Simulation summary

In the lab, unstrained ZnNa2Br4 (Pnma) shows a volume of 29.81 Å³/atom (diffraction). At the PET-MAD-S 1.6 (machine-learned potential) level, ZnNa$_{2}$Br$_{4}$ (space group Cmmm, no. 65) (-1% biaxial strain in the (001) plane) shows a volume of 27.7 Å³ per atom.

At the r2SCAN level, AuPb$_{2}$O$_{2}$I (space group R$\bar{3}$m, no. 166) shows a volume of 24.9 Å³ per atom.

At the rVV10 level, Zn$_{4}$RuLa (space group F$\bar{4}$3m, no. 216) shows a volume of 17.5 Å³ per atom.

According to SevenNet-l3i5 (machine-learned potential), HfZr2SiC4 (space group P3m1) (at 2.5 GPa) has a volume of 14.9 Å³ per atom.

At the r2SCAN level, Sc2InGaN4 (space group Amm2) shows a volume of 14.0 Å³ per atom.

At the PBEsol level, ordered Mg$_{0.5}$Zn$_{0.5}$Se (space group Aem2, no. 39) (remark: doubtful: it relaxed to a cell whose proportions differ from the given one's by over 8%) shows a volume of 24.2 Å³ per atom.

At the PET-OMat-S (machine-learned potential) level, NbZrHfN$_{3}$ (space group P3m1, no. 156) shows a volume of 11.6 Å³ per atom.

According to r2SCAN+D3(BJ), AuS$_{2}$Cl (space group C222$_{1}$, no. 20) (+1% uniaxial strain along [100]) has a volume of 24.3 Å³ per atom.

Measurements on ZnTe (F-43m) find a volume of 28.22 Å³/atom (diffraction). According to r2SCAN, ZnTe (space group P6$_{3}$mc, no. 186) (started as P63mc (form 1)) has a volume of 28.6 Å³ per atom.

At the PET-MAD-S 1.6 (machine-learned potential) level, NiVNb$_{2}$ (space group Ama2, no. 40) (-0.8% uniaxial strain along [010]) shows a volume of 15.0 Å³ per atom.

Experimentally, unstrained MnNi (Pm-3m) has a volume of 13.23 Å³/atom (diffraction). At the HSE06 level, β-MnNi (-1% uniaxial strain along [001]) shows a volume of 12.9 Å³ per atom.

At the r2SCAN-L level, SnHgCu$_{2}$S$_{4}$ (space group I$\bar{4}$2m, no. 121) (-2% biaxial strain in the (001) plane) shows a volume of 21.4 Å³ per atom.

According to r2SCAN, Ti6PdIn (space group Pm-3) (at 1.5 GPa) has a volume of 16.7 Å³ per atom.

At the rev-vdW-DF2 level, Zr3Se5Te (space group R3) shows a volume of 26.1 Å³ per atom.

According to rev-vdW-DF2, ordered SnVS$_{0.5}$Se$_{3.5}$ (space group P3m1, no. 156) has a volume of 21.9 Å³ per atom.

According to PBEsol, Fe$_{2}$Cu$_{2}$Sr$_{3}$O$_{5}$S$_{2}$ (space group I4/mmm, no. 139) (-2% biaxial strain in the (001) plane) has a volume of 13.5 Å³ per atom.

According to EAM (force field), Cu$_{2}$Co (space group P$\bar{3}$m1, no. 164) has a volume of 11.6 Å³ per atom.

Measurements on Mg3BN3 (P63/mmc) find a volume of 12.46 Å³/atom (diffraction). According to HSE06, low-pressure Mg$_{3}$BN$_{3}$ has a volume of 12.4 Å³ per atom.

At the r2SCAN level, AgCo4Ni3 (space group P3m1) (-1.5% biaxial strain in the (0001) plane) shows a volume of 11.3 Å³ per atom.

According to HSE06, SnCo$_{4}$Nb$_{8}$Sb$_{3}$ (space group Cm, no. 8) (-3.6% biaxial strain in the (100) plane) has a volume of 16.8 Å³ per atom.

At the r2SCAN level, HgSr$_{2}$Ge (space group P4/mmm, no. 123) (P4/mmm order with 67% unlike pairs) shows a volume of 29.6 Å³ per atom.

According to r2SCAN+D3(BJ), Ge3TeSSe4 (space group P3m1) has a volume of 23.2 Å³ per atom.

In the lab, HgS (P3221) at ambient pressure shows a volume of 23.55 Å³/atom (diffraction). According to r2SCAN+D3(BJ), cinnabar (HgS) (space group P3$_{2}$21, no. 154) (at 1.5 GPa) has a volume of 22.9 Å³ per atom.

According to r2SCAN, ZnBe$_{3}$Te$_{3}$S (space group Imm2, no. 44) (Cm order with 42% unlike pairs) has a volume of 21.9 Å³ per atom.